Compound  Symmetry  Case  Theory  Remark  Bulk modulus B0 [GPa]  measured
Sc4SnSbTe2  P2/m  -  MACE-MPA-0 (machine-learned potential)  -  60  -
Al5S6  C2/m  -  PET-OMat-S (machine-learned potential)  -  65  -
wurtzite HgS  -  -  Stillinger-Weber (force field)  -  69  HgS (α (cinnabar), P3121): bulk modulus 19.4 GPa (298 K)
Sr2Ag2MnO2Se2  I4/mmm  -  PET-OMat-S (machine-learned potential)  -  62  -
Cs2InI5  P4/mmm  -  LDA  -  14  -
BeCd2HgS4  I-42m  -  PET-OMat-S (machine-learned potential)  -  60  -
Pt4Cu3Al  I4/mmm  -  EAM (force field)  doubtful: it relaxed to a cell whose proportions differ from the given one's by over 8%  193  -
Ca2NiLi3Ga4  P-4m2  -  MACE-MPA-0 (machine-learned potential)  -  37  -
BeMnO2  I-42d  -  PET-OMat-S (machine-learned potential)  not the ground state  148  -
LiAgSc2Se4  I-4  -  r2SCAN  -  40  -
Co4PdNi  Amm2  -  MACE-MPA-0 (machine-learned potential)  -  190  -
In2BNP2  Cm  -  SevenNet-l3i5 (machine-learned potential)  -  87  -
NiAl7  I4/mmm  -  r2SCAN  -  108  -
PtS2  P-3m1  on the lattice of NiS2  vdW-DF-cx  -  128  -
Nb3Cu  Cmmm  -  r2SCAN  -  170  -
Y4PAsSb2  P2/m  -  PET-OMAD-S (machine-learned potential)  -  73  -
Mn2Pd3Ge  P-3m1  at 6 GPa  r2SCAN  -  177  -
NiAl  P213  -  r2SCAN  -  170  NiAl (Pm-3m): bulk modulus 158 GPa
NbCo2B4  Immm  -  r2SCAN  -  304  -
SnGe4S2Te3  Cm  -  SevenNet-l3i5 (machine-learned potential)  -  29  -
VCr2InB4  Pmmm  -  PBEsol  -  220  -
AlGa3Si4O14  P1  -  SevenNet-0 (machine-learned potential)  -  111  -
Sr4BiBr5  C2/m  -  r2SCAN  -  15  -
Co3Cd2  P4/mmm  -  SevenNet-0 (machine-learned potential)  doubtful: it relaxed to a cell whose proportions differ from the given one's by over 8%  114  -